Computed values

formula & space group & system & functional & remark & result & measured \\
\hline
Pt2CoFe3 & P2/m & ε_biax = -3.6% in the (010) plane & DFT-LDA & - & density of states N(E) averaged over approximately EF ± 0.2 eV 0.628 states/eV per atom; spin polarisation in the vicinity of the Fermi level -36.98 %; largest local spin magnetic moment μ_spin 2.723 μB & - \\
PtHf & Pmma & - & TM & - & mean atomic volume 17.8 Å^3/atom & PtHf (Pm-3m): volume 16.85 Å³/atom (diffraction) \\
ordered Ba0.5Sr2.5Au2Zn2As4 & C2/m & 0.5 GPa & r²SCAN & - & lattice constant a 32.54 Å; unit-cell parameter b 4.409 Å; length of lattice vector c 7.642 Å; mass per unit volume 6.930 g cm⁻³; average distance from each atom to its closest neighbor 2.732 Å; shortest Au–X distance (X in the first shell) 2.519 Å & - \\
Ni3Au3Ga2 & Pmmm & - & GGA-PBEsol & - & ΘD (elastic) 258.5 K & - \\
TiP2O6F2 & P-3 & - & rev-vdW-DF2 & - & ΔHf -2.70 eV atom⁻¹ & - \\
BaGaP2O8 & C2/m & - & OFR2 & - & density of states N(E) averaged over approximately EF ± 0.4 eV 0.703 states/eV per atom & - \\
ordered In0.8Al0.2P0.8Sb0.2 & Imm2 & - & HSEsol & - & calculated VBM–CBM gap 0.89 eV & - \\
LaAsO4 & I41/amd & on the lattice of LaVO4 & HSE & - & C33 281.8 GPa; C44 41.42 GPa; Voigt-Reuss-Hill Poisson ratio ν_VRH 0.337; polycrystalline longitudinal sound velocity 5.553 km/s; transverse elastic wave velocity in the polycrystal 2.756 km/s; ΘD (elastic) 372.4 K & - \\
HfCdN2 & I4_1/amd & - & PET-MAD-S 1.6 (machine-learned potential) & - & C44 103.1 GPa; Voigt-Reuss-Hill Poisson ratio ν_VRH 0.283; polycrystalline longitudinal sound velocity 5.439 km/s; transverse elastic wave velocity in the polycrystal 2.990 km/s; ΘD (elastic) 426.4 K & - \\
Al4Cr & I4/m & AFM, alternating (110) planes & GGA-PBEsol & doubtful: differences from other cells or methods may come from unequal k-meshes, smearings or other settings & density of states N(E) averaged over approximately EF ± 0.4 eV 0.519 states/eV per atom; spin polarisation in the vicinity of the Fermi level -8.95 %; largest local spin magnetic moment μ_spin 0.434 μB; total energy with respect to the ferromagnetically initialized calculation -0.03 meV per Cr atom & - \\
pyrite-type PtN2 & - & ε_biax = +1.6% in the (001) plane & HSE & - & mean atomic volume 9.4 Å^3/atom & - \\
AuRbF6 & R-3 & ε_biax = -0.5% in the (0001) plane & HSE & - & mean atomic volume 16.9 Å^3/atom & - \\
BaCaMnO4 & I4mm & - & r²SCAN & doubtful & direction-averaged hole mass mh (harmonic mean) 1.361 m_e & - \\
ordered MoSSe0.5Te0.5 & P3m1 & - & LDA (VWN) & - & direction-averaged hole mass mh (harmonic mean) 1.048 m_e & - \\
HfAlScMgO6 & R3 & - & r²SCAN & - & C13 112.0 GPa; C33 288.2 GPa; C44 91.67 GPa; Voigt-Reuss-Hill Poisson ratio ν_VRH 0.284; polycrystalline longitudinal sound velocity 7.492 km/s; transverse elastic wave velocity in the polycrystal 4.113 km/s & - \\
beta-GaCo & - & ε_biax = +0.75% in the (111) plane & r²SCAN & - & mean atomic volume 11.6 Å^3/atom & unstrained GaCo (Pm-3m): volume 11.98 Å³/atom (diffraction) \\
CuAgCdSiSe2Te2 & Ama2 & - & GGA-PBEsol & doubtful: the gap is so narrow that the bands may be crossed or inverted & calculated VBM–CBM gap 0.11 eV & - \\
VSi & P2_13 & - & PET-OMAD-S (machine-learned potential) & - & bulk modulus 178 GPa & - \\
Co2NiGa & P4/mmm & spins up-down-up-down & r²SCAN & - & net magnetic moment μ 0.00 Bohr magnetons per atom & - \\
Zn3BeSeTe3 & Amm2 & - & r²SCAN & - & direction-averaged hole mass mh (harmonic mean) 0.271 m_e & - \\
Cd2Ge3O8 & C2/m & - & DFT-LDA & - & calculated minimum vertical band gap 1.881 eV & - \\
YLa2O2 & I4/mmm & ε = +3.6% along [100], all other strain components zero & HSE & - & calculated VBM–CBM gap 0.00 eV & - \\
ZnNaCs2F6 & Fm-3m & ε_biax = -1% in the (111) plane & HSE03+SOC & doubtful: the average over energy may be far from the value at the Fermi level itself, and can even change the other way & density of states N(E) averaged over approximately EF ± 0.2 eV 0.867 states/eV per atom & - \\
AlPd2 & C2/m & - & PET-OMat-S (machine-learned potential) & - & mean atomic volume 14.8 Å^3/atom & - \\